Simulation summary

Compound & Space group & System & Method & Atomic volume [Å³ per atom] & measured \\
\hline
intermetallic LaNi4Zn & Cmmm & - & r2SCAN meta-GGA & 14.5 & - \\
gallium boride (GaB2) & P6/mmm & - & vdW-DF3-opt1 & 9.5 & - \\
B4P2AsSb & R3m & - & r2SCAN meta-GGA & 13.7 & - \\
ordered Zn2SnTe0.5Se2.5 & C2/m & - & MACE-MPA-0 (machine-learned potential) & 22.9 & - \\
antifluorite disodium oxide & - & - & DFT (PBEsol) & 14.1 & volume 14.25 Å³/atom (diffraction) \\
intermetallic ScTa2 & Fd-3m & - & SCAN & 20.1 & - \\
KNa2Sc3Se6 & Cm & - & AM05 & 24.1 & - \\
Cs3WO3F3 & R3 & - & DFT (PBEsol) & 21.2 & - \\
intermetallic Cu2Au2Ag & C2/c & -0.75% equibiaxial strain in (001) & HSE06 hybrid DFT & 15.4 & - \\
nickel palladium copper phosphide (Ni2PdCu3P6) & R-3 & - & HSE06 hybrid DFT & 14.0 & - \\
lanthanum gallium silicide (LaGa2Si2) & P-3m1 & - & HSEsol+SOC & 21.2 & - \\
iridium nickel germanide (IrNiGe4) & P4/mmm & - & MS0 & 15.9 & - \\
filled β-cristobalite-type CsTaN2 & Fd-3m & - & PET-OMat-S (machine-learned potential) & 22.5 & - \\
ordered Cd0.6Zn0.4S0.2Te0.8 & R3m & - & Stillinger-Weber (force field) & 29.8 & - \\
barium strontium magnesium arsenide (BaSrMgAs2) & Cmc2_1 & P = 0.5 GPa & SG4 & 29.2 & - \\
intermetallic CaMgIn & I4/mmm & - & DFT (PBEsol) & 27.3 & - \\
Cd2GeSiBi4 & I-4 & - & DFT (PBEsol) & 33.6 & - \\
BeCd2O3 & Imm2 & - & SCAN+rVV10 & 12.3 & - \\
Cs2GeP2 & Ibam & - & HSEsol+SOC & 33.2 & - \\
Hf3VO8 & Immm & - & r2SCAN meta-GGA & 11.9 & - \\
RbCl & P63/mmc & - & r²SCAN+rVV10 & 35.0 & RbCl (Fm-3m): volume 35.60 Å³/atom (diffraction) \\
sodium lithium bismuth bromide (NaLi2BiBr6) & R-3 & - & PBEsol+D3(BJ) & 26.6 & - \\
Ag8Ga & I4/mmm & - & DFT-LDA & 16.0 & - \\
francium potassium fluoride (FrK2F3) & P-3m1 & uniaxial [0001] strain of +1.2% & SG4 & 22.4 & - \\
HfMoS2Te2 & P-3m1 & - & rVV10 & 25.0 & - \\
Cu3Sc3SiSe8 & P-4 & -2.4% biaxial strain in the (001) plane & r2SCAN meta-GGA & 24.3 & - \\
ordered Zr0.5Ti0.5NiGe2 & P4mm & P = 5 GPa & r²SCAN+rVV10 & 14.7 & - \\
magnesium boron nitride (Mg3BN3) & P4/mmm & P = 10 GPa & PET-OMAD-S (machine-learned potential) & 9.9 & Mg3BN3 (P63/mmc) at ambient pressure: volume 12.46 Å³/atom (diffraction) \\
Ge2BiInTe5 & Cm & - & vdW-DF2 & 38.1 & - \\
In3Al2P3As2 & R3m & - & r²SCAN+D3(BJ) & 24.3 & - \\
Al4CN2O & I-42m & P = 6 GPa & TM & 10.4 & - \\
intermetallic Lu3CoNi2 & P4/mmm & - & MACE-MPA-0 (machine-learned potential) & 17.9 & - \\